DFT results

revPBE gives zinc-blende GaSb (F-43m) a calculated energy band gap of 0.00 eV. In the lab, it shows a band gap of 0.67 eV (zincblende, 300 K). GFN1-xTB (tight binding) gives Mo2Se7TeW2 (Pm) (+1.5% biaxial strain in the (100) plane) (remark: doubtful: it relaxed to a cell whose proportions differ from the given one's by over 8%) a direction-averaged hole mass mh (harmonic mean) of 0.465 mₑ, a total energy per atom referenced to zero strain of 4.450 meV/atom and a ⟨σ∥⟩ (tension positive) of 2.387 GPa. GGA-PBE predicts that Ga3AlNSb3 (P3m1) has an average volume per atom of 25.5 Å3/atom. r²SCAN gives Ca2H3PO6 (P-62m) (+1.2% uniaxial strain along [0001]) an average transverse strain of -0.196 %. GGA-PBE gives AlInO3 (Cc) (+1.5% uniaxial strain along [010]) a lattice parameter along the a axis of 9.828 Å, a lattice constant b of 6.227 Å, a unit-cell parameter c of 5.437 Å, a volumetric mass density of 4.054 g/cm3, a mean nearest-neighbour distance of 1.840 Å and a shortest In–neighbor distance in the first coordination shell of 2.093 Å. GGA-PBE gives O6PbSrZr2 (Pmm2) (-1.2% uniaxial strain along [010]) a lattice parameter along the a axis of 4.162 Å, a lattice constant b of 8.249 Å, a unit-cell parameter c of 4.302 Å, a volumetric mass density of 6.445 g/cm3, a mean nearest-neighbour distance of 2.155 Å and a shortest Pb–neighbor distance in the first coordination shell of 2.519 Å. PBE+D3(BJ) predicts that Bi2SbTe3 (P3m1) (+2.4% uniaxial strain along [1-100], other dimensions held) has a total energy per atom referenced to zero strain of 4.502 meV/atom and a σ_uniaxial (tensile > 0) of 1.789 GPa. WC gives Cu2RhTa (P4/mmm) (remark: doubtful: it includes the strain energy of another functional's geometry) a heat of formation of -0.01 eV atom⁻¹. PBE+D3(BJ) predicts that beta-ClNZr (at 1.5 GPa) has an average volume per atom of 16.7 Å3/atom. Measurements on ClNZr (R-3m) at ambient pressure find a volume of 17.29 Å³/atom (diffraction). r²SCAN gives hcp Ag (+1.5% biaxial strain in the (11-20) plane, other dimensions held) (remark: doubtful: the k-mesh, or the interpolation on it, may be too coarse) a total energy per atom referenced to zero strain of 5.445 meV/atom and a ⟨σ∥⟩ (tension positive) of 3.189 GPa. r2SCAN+rVV10 gives CoInSn2 (P-6m2) (remark: doubtful: it includes the strain energy of another functional's geometry) a heat of formation of 0.09 eV atom⁻¹. WC gives HfO2 (P42/nmc) (+1% biaxial strain in the (110) plane) an average volume per atom of 11.1 Å3/atom. Experiment gives unstrained HfO2 (P21/c) a volume of 11.53 Å³/atom (diffraction). r²SCAN predicts that Hf3N2Zr (Amm2) (at 5 GPa) has a calculated energy band gap of 0.00 eV. GGA-PBEsol predicts that PbS2O5 (P21/c) (on the lattice of PbSe2O5) has an electron effective mass m* of 2.27 mₑ. r²SCAN gives Au (Fm-3m) an average volume per atom of 17.6 Å3/atom. Experimentally, Au (Fm-3m) has a volume of 16.88 Å³/atom (293 K, diffraction). MACE-MPA-0 (machine-learned potential) predicts that GdLaO2S (P3m1) (+3% uniaxial strain along [11-20]) has an average volume per atom of 18.9 Å3/atom. WC gives BaCaO6Ti2 (Fm-3m) (+2.4% biaxial strain in the (001) plane, other dimensions held) a calculated minimum vertical band gap of 1.648 eV. GGA-PBEsol gives In4O4SSe (P-6m2) (+0.5% biaxial strain in the (0001) plane) a total energy per atom referenced to zero strain of 0.336 meV/atom and a ⟨σ∥⟩ (tension positive) of 0.958 GPa. r²SCAN gives rock salt MgO a direction-averaged hole mass mh (harmonic mean) of 0.895 mₑ and a melting temperature of 3109 K. Measurements on it find a melting point of 2800 °C (face-centred cubic). GGA-PBE gives CoSi (F-43m) a D(E) averaged from about 0.2 eV below to about 0.2 eV above EF of 0.514 states/eV per atom and a total-energy difference E − E_P213 of 981.5 meV/atom. rev-vdW-DF2 gives CdSSeZn (P-6m2) a heat of formation of -0.45 eV atom⁻¹. GGA-PBEsol predicts that AlAs2Ga2P (P3m1) (+1.5% biaxial strain in the (11-20) plane) has an electron effective mass m* of 0.06 mₑ. r²SCAN gives an atomically thin sheet of Br3Ti (-1.5% uniaxial strain along a shortest lattice vector) a largest atomic spin magnetic moment of 0.866 μ_B. PBE+D4 predicts that CaIn3NaP4 (P-43m) has a heat of formation of -0.32 eV atom⁻¹. PBE+U predicts that CuZnCrF6 (P-31c) has a largest atomic spin magnetic moment of 3.000 μ_B. GGA-PBE predicts that AlB2N2P (P3m1) has an electron effective mass m* of 0.41 mₑ. rVV10 gives In3B4N7 (Cm) (at 2 GPa) a calculated energy band gap of 1.66 eV. HSEsol gives Li2NbO6Ta (R-3) a calculated energy band gap of 4.16 eV. r²SCAN gives O4SiTi (F-43m) (at 2 GPa) an electron effective mass m* of 3.61 mₑ. GFN1-xTB (tight binding) gives GeSi6Sn3 (R3m) a lowest q = 0 optical phonon frequency ν_opt (minus sign if imaginary) of 30.45 1/cm. GLLB-SC predicts that Ca3SeSi (Imma) has a calculated energy band gap of 1.51 eV. r2SCAN+rVV10 gives In2AsSb (R-3m) a calculated energy band gap of 0.00 eV. Experimentally, InAs0.50Sb0.50 (alloy, zinc blende, F-43m) has a band gap of 0.11 eV (film, 5 K, magneto-infrared transmission).